DFT results

Na5AlO4 (pentasodium aluminate) [Pmmn, No. 59] | r2SCAN | volume: 13.6 A^3/atom [experiment: Na5AlO4 (Pbca): volume = 13.29 Å³/atom (diffraction)]
As2MnO7 [P21, No. 4] | r2SCAN+U | pressure derivative of the band gap: 87.7 meV/GPa | calculated bandgap volume deformation potential αV: -5.11 eV | calculated dE_g^dir/d ln V: -5.43 eV | volume scaling exponent of the magnetic moment: 0.20 | bulk modulus: 58.3 GPa
SrCaAl2Si2 [P-3m1] | r2SCAN | plasma frequency: 4.04 eV | square root of the mean-square Fermi velocity: 6.34 ×10⁵ m/s | ρ·λ: 19.7 ×10⁻¹⁶ Ω m² | lowest plasma frequency ωp: 3.03 eV | largest principal plasma frequency: 4.46 eV | ρλ along the most favorable axis: 16.4 ×10⁻¹⁶ Ω m²
Ga4Pd2Sc3 [C2/m, No. 12] | r2SCAN | PDOS(EF) of scandium 3d orbitals per eV per atom of Sc: 0.52 | PDOS(EF) of palladium 4d orbitals per eV per atom of Pd: 0.12 | PDOS(EF) of gallium 4s orbitals per eV per atom of Ga: 0.023 | PDOS(EF) of gallium 4p orbitals per eV per atom of Ga: 0.21